Computed values

La3TeS2 (P-3m1) by PBEsol => density 6.24 g/cm^3, decomposition energy ΔEd (compound minus competing phases) 14 meV/atom, DOS at EF 0.57 per eV per atom
rhombohedral scandium sesquioxide (#148) by r2SCAN => density 3.84 g/cm^3, decomposition energy ΔEd (compound minus competing phases) 29 meV/atom, cohesion energy 7.14 eV/atom; vs experimental value: Sc2O3 (Ia-3): cohesive energy = 7.03 eV per atom (with the zero-point motion left in, extrapolated to 0 K, from enthalpies of formation and atomisation); Sc2O3 (cubic, Ia-3): density = 3860 kg/m³
tetragonal SnAg2CaSe4 (#82) by r2SCAN => density 4.84 g/cm^3, decomposition energy ΔEd (compound minus competing phases) 75 meV/atom, cohesion energy 3.37 eV/atom
BaIrIn2 (Cmcm) by r2SCAN => density 8.81 g/cm^3, decomposition energy ΔEd (compound minus competing phases) -5 meV/atom, cohesion energy 3.99 eV/atom, DOS at EF 0.48 per eV per atom
Ba3Au4Sb4 (C2/m) by r2SCAN+rVV10 => density 8.81 g/cm^3, decomposition energy ΔEd (compound minus competing phases) 43 meV/atom, cohesion energy 3.85 eV/atom, DOS at EF 0.18 per eV per atom
Y3GaTe2 (Immm) by r2SCAN+rVV10 => density 5.84 g/cm^3, decomposition energy ΔEd (compound minus competing phases) 19 meV/atom, cohesion energy 4.85 eV/atom, DOS at EF 0.25 per eV per atom
trigonal PtAs (#164) by r2SCAN => density 11.56 g/cm^3, decomposition energy ΔEd (compound minus competing phases) 54 meV/atom, cohesion energy 4.67 eV/atom, DOS at EF 0.36 per eV per atom
rhombohedral dialuminum trisulfide (#166) by r2SCAN+rVV10 => density 2.71 g/cm^3, decomposition energy ΔEd (compound minus competing phases) 77 meV/atom, cohesion energy 4.53 eV/atom; vs experimental value: Al2S3 (P61): cohesive energy = 4.59 eV per atom (heats of formation); Al2S3 (hexagonal, P63mc): density = 2.37 g/cm³
LaNiIn4 (Cmcm) by r2SCAN => density 7.91 g/cm^3, decomposition energy ΔEd (compound minus competing phases) -21 meV/atom, cohesion energy 3.52 eV/atom, DOS at EF 0.37 per eV per atom
rhombohedral Ti2CN (#166) by PBEsol => density 5.27 g/cm^3, decomposition energy ΔEd (compound minus competing phases) 7 meV/atom, DOS at EF 0.33 per eV per atom
PbCu2O2 (C2/c) by r2SCAN+rVV10 => density 8.28 g/cm^3, decomposition energy ΔEd (compound minus competing phases) 18 meV/atom, cohesion energy 4.20 eV/atom
monoclinic IrRhCa2O6 (#12) by r2SCAN => density 6.98 g/cm^3, cohesion energy 5.28 eV/atom, DOS at EF 0.24 per eV per atom
hexagonal TaHf3N2 (#194) by r2SCAN => density 14.05 g/cm^3, decomposition energy ΔEd (compound minus competing phases) 93 meV/atom, cohesion energy 7.40 eV/atom, DOS at EF 0.69 per eV per atom
Hf3Ni4Ge2As2 (Immm), no spin by r2SCAN+rVV10 => density 11.06 g/cm^3, cohesion energy 5.63 eV/atom, DOS at EF 0.257 per eV per atom
orthorhombic Cr2CoMg28CaO32 (#42) by HSE06 => density 3.81 g/cm^3, decomposition energy ΔEd (compound minus competing phases) 60 meV/atom
Ti2Co7 (Fmmm) by r2SCAN => density 7.83 g/cm^3, decomposition energy ΔEd (compound minus competing phases) 36 meV/atom, cohesion energy 4.87 eV/atom, DOS at EF 0.85 per eV per atom